Computed values

When (C2H3N)2(Br2) (C2/m) is calculated with r2SCAN+D4, the cell volume per atom is 13.8 Å^3/atom. We ran r2SCAN on Ba2ThMoO6 (I4/m) and found that its cell volume per atom is 15.9 Å^3/atom. When CsBiS2 (cesium bismuth sulfide) (P2_1/c) is calculated with r2SCAN, the cell volume per atom is 37.8 Å^3/atom. When Mn3RhC (manganese rhodium carbide) (Pm-3m) is calculated with r2SCAN, the cell volume per atom is 12.2 Å^3/atom. When Li2PdPb intermetallic (F-43m) is calculated with r2SCAN, the cell volume per atom is 16.9 Å^3/atom. When GdRhAs (gadolinium rhodium arsenide) (Pnma) is calculated with r2SCAN, the cell volume per atom is 18.8 Å^3/atom. When EuZnBiSb (europium zinc bismuth antimonide) (I4/mmm) is calculated with r2SCAN, the cell volume per atom is 27.5 Å^3/atom. We ran r2SCAN+rVV10 on CsAgBr2 (P4/nmm) and found that its cell volume per atom is 34.6 Å^3/atom. Experiment gives CsAgBr2 (Cmcm) a volume of 33.86 Å³/atom (diffraction). We ran PBE on perovskite CrDyO3 and found that its cell volume per atom is 11.1 Å^3/atom. Experimentally, it has a volume of 11.01 Å³/atom (diffraction). When SnCl2 (P31m) is calculated with optB86b-vdW, the cell volume per atom is 25.8 Å^3/atom. When SnCl2 (Pnma) is measured, the volume is 26.49 Å³/atom (diffraction). We ran r2SCAN on SrPuO4 (strontium plutonium oxide) (C2/m) and found that its cell volume per atom is 13.6 Å^3/atom. When Be2Si (beryllium silicide) (Fm-3m) is calculated with r2SCAN, the cell volume per atom is 12.3 Å^3/atom.